Formula & Space group & System & experiment & Method & Remark & Result \\
\hline
rock-salt ZrN & Fm-3m & - & shear modulus = 157 GPa (cubic rocksalt), Young's modulus = 510 GPa (fcc), C11 = 471 GPa (rock salt), C12 = 88 GPa (rock salt) & PBEsol & - & density of states within about 0.2 eV of the Fermi energy 0.324 states/eV per atom; mean magnitude of the group velocity on the Fermi surface 10.42 10⁵ m/s; modulus of rigidity (Hill average) 157.9 GPa; E_VRH 396.4 GPa; elastic stiffness coefficient c11 583.4 GPa; elastic stiffness coefficient c12 113.5 GPa \\
AgInO2 & R3m & - & - & PBE & doubtful & density of states within about 0.2 eV of the Fermi energy 0.036 states/eV per atom \\
NiPt & R-3m & +1% biaxial strain in the (0001) plane & unstrained Ni0.5Pt0.5 (alloy, Fm-3m): ordered moment = 0.28 μB (for Ni, magnetic diffuse neutron scattering) & PBE & - & density of states within about 0.2 eV of the Fermi energy 1.484 states/eV per atom; mean magnitude of the group velocity on the Fermi surface 3.194 10⁵ m/s; DOS spin polarization near EF -65.57 %; largest on-site spin moment 0.783 μB; ⟨σ∥⟩ (tension positive) 3.898 GPa \\
La3Sc & Imm2 & +1.2% uniaxial strain along [010] & - & r2SCAN & doubtful: the average over energy may be far from the value at the Fermi level itself, and can even change the other way & density of states within about 0.2 eV of the Fermi energy 1.627 states/eV per atom \\
hexagonal tantalum diarsenide (TaAs2) & P6_222, No. 180 & - & - & LDA (VWN) & - & density of states within about 0.2 eV of the Fermi energy 0.537 states/eV per atom \\
tetragonal CuSnO2 & P4mm, No. 99 & - & - & rVV10 & doubtful & density of states within about 0.2 eV of the Fermi energy 0.357 states/eV per atom \\
CoCu & Pmm2 & +1.5% biaxial strain in the (001) plane, other dimensions held & - & PBEsol & - & density of states within about 0.2 eV of the Fermi energy 1.111 states/eV per atom; DOS spin polarization near EF -68.98 %; largest on-site spin moment 1.642 μB; ⟨σ∥⟩ (tension positive) 6.294 GPa \\
hexagonal MoWRu4Co2 & P-6m2, No. 187 & -1% (0001) biaxial strain & - & PBE & - & density of states within about 0.2 eV of the Fermi energy 1.121 states/eV per atom; DOS spin polarization near EF 0.20 %; largest on-site spin moment 1.319 μB; strain energy per atom 4.599 meV per atom; ⟨σ∥⟩ (tension positive) -5.239 GPa \\
hexagonal platinum monogermanide (PtGe) & P6_3mc, No. 186 & - & - & LDA & - & density of states within about 0.2 eV of the Fermi energy 0.410 states/eV per atom; mean magnitude of the group velocity on the Fermi surface 3.985 10⁵ m/s; relative total energy (Pnma phase taken as zero) 301.4 meV per atom \\
trigonal Ta2CoCuSn2 & P3m1, No. 156 & - & - & PBEsol & - & density of states within about 0.2 eV of the Fermi energy 0.738 states/eV per atom \\
trigonal Ag2Al3 & P-3m1, No. 164 & - & - & WC & - & density of states within about 0.2 eV of the Fermi energy 0.357 states/eV per atom \\
tetragonal HfPtSiP & P4/nmm, No. 129 & - & - & LDA & - & density of states within about 0.2 eV of the Fermi energy 0.427 states/eV per atom \\